crystal & space group & system & method & remark & result & experimental value \\
\hline
Hg$_2$SeTe & P3m1 & uniaxial strain ε = +2.25% along [1$\bar{1}$00] & r²SCAN & - & length of lattice vector a 4.574 Å; lattice parameter c 14.70 Å; density ρ 7.712 g/cm^3; average distance from each atom to its closest neighbor 2.739 Å; shortest Se nearest-neighbour distance 2.678 Å; distance from selenium to the furthest atom in its first coordination sphere 2.758 Å & - \\
GaIn$_3$Se$_3$Te & Pm & - & GGA-PBEsol & doubtful: it relaxed to a cell whose proportions differ from the given one's by over 8% & aggregate shear-wave velocity V$_S$ 1.805 km s⁻¹; θ$_D$^el 201.5 K & - \\
CaS$_3$Sr$_2$ & P$\bar{3}$m1 & - & r²SCAN & - & c$_{33}$ 95.37 GPa; c$_{44}$ 44.56 GPa; Poisson's ratio (Voigt–Reuss–Hill average) 0.225; polycrystalline longitudinal sound velocity 5.627 km s⁻¹; aggregate shear-wave velocity V$_S$ 3.353 km s⁻¹; θ$_D$^el 372.4 K & - \\
AuO$_2$Rb$_5$Te & P4/mmm & - & LAK & doubtful: it includes the strain energy of another functional's geometry & E$_{form}$ -1.2 eV atom⁻¹ & - \\
CdSb$_2$Sr$_2$ & Cmc2$_1$ & uniaxial strain ε = -0.5% along [001] & LAK & - & calculated E$_{gap}$ 1.1 eV & - \\
C$_4$Nb$_3$Ti & Pm$\bar{3}$m & in the Nb$_3$CrC$_4$ lattice & HSE & without LO-TO splitting & maximum zone-center phonon frequency (no LO-TO splitting) 629 cm⁻¹ & - \\
PbCd3SSe3 & Pmm2 & - & LDA (VWN) & - & calculated E$_{gap}$ 0.8 eV & - \\
GeI$_6$InSb & P312 & - & vdW-DF2 & - & E$_{form}$ -0.9 eV atom⁻¹ & - \\
CdSe$_2$Te$_3$Zn$_4$ & R3m & - & r2SCAN+D3(BJ) & - & directionally averaged hole effective mass (harmonic mean) 0.245 mₑ & - \\
zinc-blende GaSb & F-43m & - & GGA-PBEsol & - & average volume per atom 29 Å³/atom & - \\
Ag$_4$SeTe & P2$_1$ & - & PET-OMAD-S+D3(BJ) (machine-learned potential) & doubtful: it relaxed to a cell whose proportions differ from the given one's by over 8% & incompressibility 78 GPa & - \\
Cl$_4$Fr$_2$Sn & I4/mmm & in the Fr$_2$GeCl$_4$ lattice & r²SCAN & - & calculated E$_g$ (direct) 1.238 eV & - \\
Al$_3$AsPSb & P3m1 & - & r²SCAN & - & directionally averaged hole effective mass (harmonic mean) 0.266 mₑ & - \\
Zr2PbGeS6Se2 & Cm & +0.5% biaxial strain in the (100) plane & r2SCAN+D3(BJ) & - & lowest ω$_{opt}$(Γ) (< 0 if imaginary) 30.60 cm⁻¹ & - \\
beta-white P & - & external pressure of 1.5 GPa & HSE06+D3(BJ) & - & average volume per atom 21 Å³/atom & P (P-1) at ambient pressure: volume 26.47 Å³/atom (158 K, diffraction) \\
Al$_4$AsP$_2$Sb & R3m & - & GFN1-xTB (tight binding) & without LO-TO splitting & maximum zone-center phonon frequency (no LO-TO splitting) 416 cm⁻¹ & - \\
GeSiTi$_2$ & Amm2 & - & LAK & - & density of electronic states g(E) within roughly 0.2 eV on either side of the Fermi level 0.361 states/eV per atom; Fermi velocity averaged over the Fermi surface 2.945 10⁵ m/s & - \\
CaZrN2 & R-3m & +0.5% biaxial strain in the (0001) plane & GGA-PBEsol & - & strain energy 0.841 meV atom⁻¹; mean biaxial stress (tension positive) 2.127 GPa & - \\
Pt$_3$S$_3$Se$_2$Te & Cm & - & TPSS & doubtful: it includes the strain energy of another functional's geometry & E$_{form}$ -0.3 eV atom⁻¹ & - \\
Al$_3$As$_4$Ga & P$\bar{3}$m1 & - & GGA-PBEsol & without LO-TO splitting & maximum zone-center phonon frequency (no LO-TO splitting) 349 cm⁻¹ & - \\
BaCdPH & P63mc & - & PET-OMat-S+D3(BJ) (machine-learned potential) & - & E$_{form}$ -0.6 eV atom⁻¹ & - \\
RbZnSb & P63/mmc & - & MS2 & - & calculated E$_{gap}$ 0.6 eV & - \\
Pb$_2$SSe & R$\bar{3}$m & - & r²SCAN & without LO-TO splitting & maximum zone-center phonon frequency (no LO-TO splitting) 191 cm⁻¹ & - \\
Si$_2$TaTi & Amm2 & - & PET-MAD-S 1.6 (machine-learned potential) & - & average volume per atom 15 Å³/atom & - \\
PbSSe$_2$TeZn$_3$ & Cm & in the CdZn$_3$Se$_2$STe lattice & PET-MAD-S 1.6 (machine-learned potential) & - & lowest ω$_{opt}$(Γ) (< 0 if imaginary) 30.07 cm⁻¹ & - \\
Zr8LiPdAg2 & I4/mmm & +4.5% shear strain between [100] and [001] & OFR2 & - & density of electronic states g(E) within roughly 0.4 eV on either side of the Fermi level 0.749 states/eV per atom & - \\
Ti3Ru3GeSi2 & P-62m & - & GGA-PBEsol & - & density of electronic states g(E) within roughly 0.2 eV on either side of the Fermi level 0.582 states/eV per atom; modulus of rigidity (Hill average) 90.16 GPa; VRH Young's modulus 236.8 GPa; c$_{11}$ 346.8 GPa; c$_{12}$ 146.7 GPa; c$_{13}$ 168.3 GPa & - \\
AlMg$_6$Sn & Amm2 & - & r²SCAN & - & resistivity ρ at 300 K 12 uOhm cm & - \\
Ba$_2$Ge$_3$Sn & Pmm2 & - & GGA-PBEsol & - & E$_{form}$ -0.5 eV atom⁻¹ & - \\
InGaY2N4 & R3m & +3.6% uniaxial strain along [11-20], other dimensions held & GGA-PBEsol & - & lowest ω$_{opt}$(Γ) (< 0 if imaginary) 51.17 cm⁻¹ & - \\
ZrZnIn2 & P4/mmm & - & GGA-PBEsol & - & E$_{form}$ -0.3 eV atom⁻¹ & - \\
CFLuN$_2$ & Cmcm & - & r²SCAN & - & density ρ 6.896 g/cm^3; average distance from each atom to its closest neighbor 1.619 Å; length of lattice vector a 3.399 Å; unit-cell edge length b 9.060 Å; lattice parameter c 7.318 Å; average distance from the Lu site to its 9 nearest neighbors 2.472 Å & - \\